Computed values

Task: estimate the HSE12s result for double perovskite Y2CoMnO6(010) surface (5.6 Å film).
Answer: total magnetic moment per atom 0.6 μB/atom

Q: What does r²SCAN give for tetragonal Mg2TiAu3(110) surface (P4/mmm, No. 123) (8.9 Å film)?
A: The total magnetic moment per atom is 0.2 μB/atom.

Task: estimate the vdW-DF2 result for tetragonal FeNiZn2 (P4/mmm, No. 123).
Answer: total magnetic moment per atom 0.5 μB/atom

Task: estimate the vdW-DF2 result for tetragonal MnFe7(100) surface (I4/mmm, No. 139) (3.9 Å film).
Answer: total magnetic moment per atom 2.5 μB/atom

Task: estimate the GGA-PBEsol result for ZrTaCo4 (F-43m).
Answer: total magnetic moment per atom 0.2 μB/atom

Q: What does GGA-PBEsol give for A-gadolinia(11-20) surface (5.6 Å film)?
A: The total magnetic moment per atom is 2.8 μB/atom.

Task: estimate the HSE result for rhombohedral SrPuO4(11-20) surface (R-3m, No. 166) (7.8 Å film).
Answer: total magnetic moment per atom 0.3 μB/atom

Q: What does mBEEF give for hexagonal CuCoAl (P-62m, No. 189)?
A: The total magnetic moment per atom is 0.3 μB/atom.

Task: estimate the r2SCAN+rVV10 result for Fe2Pt2PdNi2 (C2/m).
Answer: total magnetic moment per atom 1.3 μB/atom

Experiment gives GdTaO4 (C2/c) a saturation moment per atom of 1.147 μB (powder, saturating magnetisation at 2 K and 9 T).
Q: What does EV93 give for fergusonite gadolinium tantalate (C2/c, No. 15)?
A: The total magnetic moment per atom is 1.2 μB/atom.

Task: estimate the HLE17 result for rhombohedral FeNi6(10-11) surface (R-3, No. 148) (4.1 Å film).
Answer: total magnetic moment per atom 1.1 μB/atom

Task: estimate the GGA-PBEsol result for trigonal CoAg(11-20) surface (P3m1, No. 156) (6.7 Å film).
Answer: total magnetic moment per atom 0.9 μB/atom

Q: What does rev-vdW-DF2 give for a 2D sheet of monoclinic HfV2SnS8 (Pm, No. 6) (2 layers)?
A: The total magnetic moment per atom is 0.2 μB/atom.

Q: What does MGGAC give for tetragonal Sc3HfCu2 (P4mm, No. 99)?
A: The total magnetic moment per atom is 0.2 μB/atom.

Task: estimate the GGA-PBEsol result for tetragonal LaCu2O4 (I4_1/a, No. 88).
Answer: total magnetic moment per atom 0.1 μB/atom

Task: estimate the HSE result for tetragonal LaNi9In2 (P4/mbm, No. 127).
Answer: total magnetic moment per atom 0.5 μB/atom